Experimentally, unstrained NbCuO3 (monoclinic, C2/m) has a band gap of 2.0 eV. Calculations on NbCuO3 (space group P21/c, no. 14) (+0.8% biaxial strain in the (100) plane) with DFT-HSE06 yield a calculated VBM–CBM gap of 1.83 eV.
Calculations on TlIF6 (space group R-3m, no. 166) with DFT-PBEsol yield a calculated VBM–CBM gap of 3.66 eV.
Experimentally, C2H5NO2 (P31) at ambient pressure has an optical gap of 4.86 eV (UV-vis transmission). Calculations on C2H5NO2 (space group P31) (at 4 GPa) with mBEEF yield a calculated VBM–CBM gap of 5.47 eV.
With DFT-HSE06, we obtain for Mg8S3Se4Te (space group P4/mmm, no. 123) a calculated VBM–CBM gap of 2.12 eV.
With HSE12s, we obtain for La4PtCu2Pd (space group Pmm2) a calculated VBM–CBM gap of 0.00 eV.
With vdW-DF-cx, we obtain for a 2D sheet of ScInSnTe4 a calculated VBM–CBM gap of 0.00 eV.
With HISS, we obtain for C14H10N4Se4 (space group P-1, no. 2) a calculated VBM–CBM gap of 0.00 eV.
Calculations on SnFe2 (space group P-3m1, no. 164) with WC yield a calculated VBM–CBM gap of 0.00 eV.
With HISS, we obtain for C8H10N2 (space group P21/c, no. 14) (at 8 GPa) a calculated VBM–CBM gap of 7.45 eV.
With DFT-HSE06, we obtain for CeNaKCl6 (space group Cm, no. 8) a calculated VBM–CBM gap of 3.39 eV.
Calculations on C16H30Si2 (space group P-1, no. 2) (at 2 GPa) with sX-LDA yield a calculated VBM–CBM gap of 4.24 eV.
With HISS, we obtain for Sn2AuCu9 (space group P4/mmm, no. 123) a calculated VBM–CBM gap of 0.00 eV.
Calculations on a 2D sheet of ZrSiTe (zirconium silicon telluride) (+3% uniaxial strain along a shortest lattice vector, other dimensions held) with WC yield a calculated VBM–CBM gap of 0.00 eV.
With DFT-PBEsol, we obtain for FeCr3Mo2 (space group R-3m, no. 166) (on the lattice of Nb2Cr3Fe) a calculated VBM–CBM gap of 0.00 eV.
With r²SCAN+SOC, we obtain for Ru3WCu2Ti2 (space group P4mm, no. 99) a calculated VBM–CBM gap of 0.00 eV.
With GW (G0W0@r²SCAN), we obtain for SnSb2Te4 (space group R-3m, no. 166) (-1.5% uniaxial strain along [1-100]) a calculated VBM–CBM gap of 0.43 eV.
With DFT-r2SCAN, we obtain for Ni3Co3W2 (space group R32, no. 155) (+2.25% biaxial strain in the (0001) plane) a calculated VBM–CBM gap of 0.00 eV.
Calculations on Mo3ReSe4Te4 (space group Pm) (+1% uniaxial strain along [010]) with r²SCAN+rVV10 yield a calculated VBM–CBM gap of 0.00 eV.
Calculations on CrRb3Te4 (space group I-43m, no. 217) (-1.5% biaxial strain in the (001) plane, other dimensions held) with DFT-r2SCAN yield a calculated VBM–CBM gap of 0.00 eV.
As measured, unstrained HfSiO4 (amorphous) has a band gap of 6.0 eV. Calculations on HfSiO4 (hafnium silicate) (space group F-43m, no. 216) (+1.2% uniaxial strain along [110]) with evGW0@r²SCAN yield a calculated VBM–CBM gap of 7.42 eV.
Calculations on IAtCl2 (space group P-1, no. 2) (at 1.5 GPa) with ωB97X yield a calculated VBM–CBM gap of 5.22 eV.
Calculations on TaFe6Ga (space group P4/mmm) (-3% uniaxial strain along [001]) with PBEsol+DMFT yield a calculated VBM–CBM gap of 0.00 eV.
Experimentally, MgO (Fm-3m) has a band gap of 7.77 eV (reflectance). With DFT-HSE06, we obtain for CsCl-type magnesium oxide a calculated VBM–CBM gap of 4.24 eV.
With N12, we obtain for AlCd2AgSe4 (space group Cm, no. 8) a calculated VBM–CBM gap of 0.31 eV.
Calculations on SnAg6SO8 (space group I41/amd, no. 141) with DFT-HSE06 yield a calculated VBM–CBM gap of 0.53 eV.
With M06-HF, we obtain for C6H4ClNO (space group P21) (at 1 GPa) a calculated VBM–CBM gap of 9.12 eV.
With SCAN+rVV10, we obtain for Cu2TiSe2Te (space group Imm2) (-1.5% biaxial strain in the (001) plane) a calculated VBM–CBM gap of 0.49 eV.
With DFT-HSE06, we obtain for Zn3Cd2Se5 (space group I-4m2, no. 119) (+1.2% biaxial strain in the (001) plane) a calculated VBM–CBM gap of 1.85 eV.
Calculations on TaSrH7 (space group P21/m, no. 11) (at 9 GPa) with DFT-r2SCAN yield a calculated VBM–CBM gap of 1.33 eV.
With r²SCAN0, we obtain for Cu2KRbH4 (space group F-43m, no. 216) a calculated VBM–CBM gap of 4.50 eV.
When unstrained ScSi (Cmcm) is measured, the band gap is 0 eV (metallic, no gap). With DFT-HSE06, we obtain for CrB-type ScSi (space group Cmcm) (+1% biaxial strain in the (100) plane) a calculated VBM–CBM gap of 0.00 eV.
Calculations on NbCaO2 (space group R-3m, no. 166) with DFT (LDA) yield a calculated VBM–CBM gap of 0.00 eV.